DFT results

Ti3Sn in Cmcm by DFT (PBEsol) -> density of states within about 0.2 eV of the Fermi energy 0.954 states/eV per atom
L12 Fe₃Ge, +1.6% biaxial strain in the (001) plane, other dimensions held by DFT (PBEsol) -> density of states within about 0.2 eV of the Fermi energy 0.781 states/eV per atom, average vF 2.453 10⁵ m/s, spin polarisation near the Fermi level -61.51 %, largest on-site spin moment 2.214 Bohr magnetons, strain energy 7.801 meV per atom, average in-plane stress (σxx + σyy)/2 (tensile > 0) 6.533 GPa [experiment: unstrained Fe3Ge (Pm-3m): ordered moment 2.2 μB (for Fe, by magnetisation measurements)]
tetragonal IrNbMo₂ in P4₂/mmc, No. 131 by optB88-vdW -> density of states within about 0.2 eV of the Fermi energy 1.247 states/eV per atom
LaPdSi in P-6m2 by HSE06 hybrid DFT -> density of states within about 0.2 eV of the Fermi energy 0.555 states/eV per atom, average vF 5.095 10⁵ m/s, Hill shear modulus 24.99 GPa, VRH Young's modulus 68.94 GPa, single-crystal elastic constant C11 148.6 GPa, single-crystal elastic constant C12 96.48 GPa
rhombohedral Mo₂O₃ (molybdenum sesquioxide) in R-3c, No. 167, +1.5% uniaxial strain along [11-20] by HSE06 hybrid DFT -> density of states within about 0.2 eV of the Fermi energy 0.106 states/eV per atom
Eu3InO in Pm-3m by PBEsol+SOC -> density of states within about 0.2 eV of the Fermi energy 3.150 states/eV per atom, largest on-site spin moment 6.538 Bohr magnetons, largest magnitude of the atomic orbital moment μL 0.443 Bohr magnetons
tetragonal Ni₃Nb₂Mg in P4/mmm, No. 123 by DFT (PBEsol) -> density of states within about 0.2 eV of the Fermi energy 0.697 states/eV per atom, Hill shear modulus 60.58 GPa, VRH Young's modulus 161.0 GPa, single-crystal elastic constant C11 237.7 GPa, single-crystal elastic constant C12 112.6 GPa, single-crystal elastic constant C13 121.3 GPa
monoclinic KCsO₂Cl in Cm, No. 8, on the lattice of CsRbO2Cl by HSE06 hybrid DFT -> density of states within about 0.2 eV of the Fermi energy 0.965 states/eV per atom